compound  symmetry  case  observed  functional  remark  result
Y2PdAu3Ga4  P-4m2, #115  constrained to the Y2PdCu3Ga4 lattice  -  DFT-HSE06  -  density of states within about 0.2 eV of the Fermi level 0.376 states/eV per atom
IrCu4Al5  C2/m, #12  -  -  DFT-PBEsol  -  density of states within about 0.2 eV of the Fermi level 0.273 states/eV per atom; shear modulus (Hill average) 75.51 GPa; Young's modulus (Hill average) 191.9 GPa; Poisson's ratio (Hill average) 0.271; longitudinal speed of sound in a polycrystal 5.887 km/s; transverse speed of sound in a polycrystal 3.301 km/s
SiO2  P21/c, #14  -1.5% biaxial strain parallel to (100)  unstrained SiO2 (rutile (stishovite), P42/mnm): highest zone-centre phonon = 967 cm⁻¹ (Raman scattering)  DFT-PBEsol  without LO-TO splitting  top optical phonon 1241 cm⁻¹
CSe2  Pa-3, #205  under 2 GPa  -  r2SCAN+rVV10  doubtful: it includes the strain energy of another functional's geometry  enthalpy relative to the P42/mnm structure -18.50 meV/atom
MnOsSi2  P21, #4  under 3 GPa  -  DFT-PBEsol  -  lattice constant a 4.583 Å; lattice constant b 4.616 Å; lattice constant c 4.583 Å; density 10.32 g/cm³; mean distance to the nearest neighbour 2.315 Å; shortest distance from Os to its first shell of neighbours 2.365 Å
PtGeNiSi3  Pm, #6  -  -  DFT-PBEsol  -  energy of formation -0.27 eV per atom
ZnNiO2  R3m, #160  90° spin spiral  -  WC  -  net moment 0.00 μB per atom
Hf2Zr4RuSn2  Amm2, #38  -  -  rVV10  doubtful: it includes the strain energy of another functional's geometry  energy of formation -0.35 eV per atom
ordered GeSe0.5Te0.5  -  two-dimensional (2D) nanosheet, uniaxial strain εxx = +3%, x ∥ shortest lattice vector  -  DFT (LDA)  -  hole mass (harmonic mean over directions) 0.088 m_e; energy relative to the unstrained cell 4.886 meV/atom; uniaxial stress, positive in tension 1.282 N/m
Na2MnSnSe4  I-4, #82  +1.2% strain applied along the [001] axis  -  DFT-PBEsol  -  largest spin moment on one atom 4.105 μB; energy relative to the unstrained cell 0.018 meV/atom; uniaxial stress, positive in tension 0.043 GPa
BeCu2PbSe4  Aem2  -  -  MACE-MPA-0 (machine-learned potential)  -  bulk modulus 53 GPa
SiH3F2NOS  P-1, #2  under 0.5 GPa  -  HISS+SOC  -  calculated band gap 7.97 eV
Ni2AgSn  F-43m, #216  -  -  DFT-r2SCAN  -  density 9.751 g/cm³; mean distance to the nearest neighbour 2.670 Å; lattice constant a 6.165 Å; mean distance from the Ag site to its 8 nearest neighbours 2.670 Å
C8H8N2O2  C2/c, #15  under 3 GPa  -  rVV10  -  mean electron mass 1.55 electron masses
TaWRh4Ni2  P1, #1  -  -  DFT-HSE06  -  density of states within about 0.4 eV of the Fermi level 0.456 states/eV per atom
PbRu2S6  P-31m, #162  -  -  SevenNet-l3i5 (machine-learned potential)  -  energy of formation -0.29 eV per atom
Sc3Ag3VTe8  R-3m  at 6 GPa  -  DFT-HSE06  -  density of states within about 0.4 eV of the Fermi level 0.157 states/eV per atom; spin polarisation near the Fermi level 12.52 %; largest spin moment on one atom 1.987 μB
Ir5Ag  P4/mmm, #123  -  -  optPBE-vdW  -  volume 15.2 Å³ per atom
VMo2Se6  P-31m, #162  -  -  rVV10  without LO-TO splitting  top optical phonon 311 cm⁻¹
FePt4Pd  P4/mmm, #123  parallel spins  -  DFT-r2SCAN  -  density of states within about 0.4 eV of the Fermi level 1.052 states/eV per atom; spin polarisation near the Fermi level -18.35 %; largest spin moment on one atom 3.317 μB
CoPSe  P21/c  +2.4% biaxial strain in the (100) plane, other dimensions held  -  DFT-r2SCAN  doubtful: two programs disagree under PBEsol  energy relative to the unstrained cell 18.55 meV/atom
FeGa2  Fddd, #70  -  -  PET-OMat-S (machine-learned potential)  -  shear modulus (Hill average) 51.80 GPa; Young's modulus (Hill average) 135.7 GPa; Poisson's ratio (Hill average) 0.310; longitudinal speed of sound in a polycrystal 4.860 km/s; transverse speed of sound in a polycrystal 2.550 km/s; elastic Debye temperature 356.0 K
AgZnInSe3  Cm, #8  -  -  MACE-MPA-0+D3(BJ) (machine-learned potential)  -  lowest optical phonon at the zone centre (negative if imaginary) 28.01 cm⁻¹
Hf2GaC  R3m, #160  under 8 GPa  -  SCAN+rVV10  doubtful: the average over energy may be far from the value at the Fermi level itself, and can even change the other way  density of states within about 0.2 eV of the Fermi level 0.249 states/eV per atom